compound, space group, theory, result, measured
Ca2SiO4, Fd-3m, HSE06 hybrid DFT, theoretical smallest direct gap 4.42 eV; calculated density 3.37 g/cm³; energy above the lowest-energy combination of other phases 254 meV/atom, "Ca2SiO4 (phase not stated): density 2.97 g/cm³ (293 K, approximate)"
2H-WTe2, -, HSE06 hybrid DFT, theoretical smallest direct gap 1.40 eV; theoretical band-gap energy (incl. SOC) 0.90 eV, "WTe2 (1T' monolayer, Pmn21): band gap 0.06 eV (monolayer, film, doped, ARPES)"
BiLuS3, Pnma, HSE06 hybrid DFT, theoretical smallest direct gap 2.37 eV; theoretical band-gap energy (incl. SOC) 1.73 eV; calculated density 7.02 g/cm³; energy above the lowest-energy combination of other phases 36 meV/atom, -
ilmenite-type ZnGeO3, R-3, HSE06 hybrid DFT, theoretical smallest direct gap 4.61 eV, -
SbSeI, Pnma, HSE06 hybrid DFT, theoretical smallest direct gap 1.99 eV, -
CaGeO3, I4_1/a, HSE06 hybrid DFT, theoretical smallest direct gap 4.69 eV; calculated density 4.39 g/cm³; energy above the lowest-energy combination of other phases 12 meV/atom, density 4.44 g/cm³ (garnet)
Al4CdSb4S, R3m, r2SCAN+rVV10, theoretical smallest direct gap 0.99 eV, -
LaBi3Ni4O12, P1, r2SCAN+U, theoretical smallest direct gap 1.01 eV, -
Sc2La2BaO7, P4_2/mnm, HSE06 hybrid DFT, theoretical smallest direct gap 5.38 eV, -
CdCu2SiSe2S2, C2, HSE06 hybrid DFT, theoretical smallest direct gap 1.89 eV; calculated density 4.84 g/cm³; energy above the lowest-energy combination of other phases 7 meV/atom, -
SnAg2Te2S, Cmc2_1, HSE06 hybrid DFT, theoretical smallest direct gap 0.66 eV; theoretical band-gap energy (incl. SOC) 0.50 eV, -
NiLaI, P-3m1, HSE06 hybrid DFT, theoretical smallest direct gap 0.42 eV, -
TiBiO4, P-1, HSE06 hybrid DFT, theoretical smallest direct gap 2.05 eV; theoretical band-gap energy (incl. SOC) 1.96 eV, -
Ti2SiO6, P-31m, B3LYP, theoretical smallest direct gap 3.95 eV; calculated density 4.36 g/cm³; energy above the lowest-energy combination of other phases 350 meV/atom, -
WTeS, P-3m1, HSE06 hybrid DFT, theoretical smallest direct gap 2.00 eV, -
Bi6O8S, R-3, HSE06 hybrid DFT, theoretical smallest direct gap 3.18 eV, -